DFT results

With PBEsol, we obtain for a two-dimensional crystal of Ge2 S1 Se1 (under an in-plane biaxial strain of +4%) an electron affinity (EA) of 3.66 eV. With SevenNet-0+D3(BJ) (machine-learned potential), we obtain for Cl5 K3 Rb2 (#12) a formation energy of -2.11 eV atom⁻¹. With r²SCAN+D3(BJ), we obtain for Br1 Sb1 Sn1 (#156) an average band velocity magnitude at EF of 3.038 10⁵ m/s. Calculations on Pt3Zn3Sn2 (Pmm2) with PBEsol yield a mean atomic volume of 16.3 Å³ per atom. Calculations on Si2 Sn1 (#12) (uniaxial strain ∥ [001]: -1%) with PBEsol yield a unit-cell parameter a of 17.79 angstrom, a unit-cell parameter b of 4.007 angstrom, a lattice constant c of 8.224 angstrom, a theoretical density of 4.067 g/cm^3, an average nearest-neighbor distance ⟨dNN⟩ of 2.431 angstrom and a shortest Sn–neighbor distance in the first coordination shell of 2.558 angstrom. Calculations on wurtzite AlN (#186) with PBEsol yield a calculated band-gap energy of 4.06 eV. Measurements on it find a band gap of 6.2 eV (2H, 300 K). With rev-vdW-DF2, we obtain for C4 Ge1 Pb2 Si3 (#156) (biaxial ε∥ = +1.5%, (0001) plane) a unit-cell parameter a of 3.245 angstrom, a lattice constant c of 17.07 angstrom, a theoretical density of 6.607 g/cm^3, an average nearest-neighbor distance ⟨dNN⟩ of 2.081 angstrom, a shortest Si–neighbor distance in the first coordination shell of 1.854 angstrom and a longest Si–neighbour distance in the first coordination sphere of 1.967 angstrom. Calculations on TiPtSi2 (Pm) with PBEsol yield a mean atomic volume of 15.2 Å³ per atom. Calculations on cubic GaN with PBE yield a Poisson's ratio νH in the Hill approximation of 0.251, a hardness (Vickers, empirical estimate) of 15.48 GPa, a longitudinal wave velocity of the polycrystalline aggregate of 7.226 km s⁻¹, a shear sound speed (polycrystalline) of 4.165 km s⁻¹ and a Debye characteristic temperature from elastic data of 605.4 K. In experiments on GaN (F-43m), the Knoop hardness is 1830 kgf/mm² (zincblende). In experiments on GaN (P63mc), the Poisson's ratio is 0.183 (298 K), the longitudinal speed of sound is 7.8 km/s (from the single-crystal elastic constants), the transverse speed of sound is 4.444 km/s (single crystal, average of measured single-crystal elastic constants) and the Debye temperature is 600 K (298 K). With LDA, we obtain for a two-dimensional crystal of B1 Sb1 (under an in-plane biaxial strain of +1%) a calculated min. direct gap of 0.320 eV. Calculations on ZnTeCl (P21/m) with LDA yield a calculated band-gap energy of 0.00 eV. Calculations on Ga2 S2 Te1 (#139) with rSCAN yield a DOS near EF (about ±0.2 eV) of 0.675 states/eV per atom. With PBE, we obtain for Re3B (Cmcm) (at 6 GPa) a DOS near EF (about ±0.2 eV) of 0.548 states/eV per atom. With PBE+D3(BJ), we obtain for Mo2 S3 Se1 (#26) a formation energy of -0.93 eV atom⁻¹. With SCAN, we obtain for C5 Ge1 Si6 (#25) a DOS near EF (about ±0.4 eV) of 0.072 states/eV per atom. With GFN1-xTB (tight binding), we obtain for Hf1 N5 Ti4 (#87) (uniaxial strain ∥ [100]: -2.4%) a mean atomic volume of 9.2 Å³ per atom.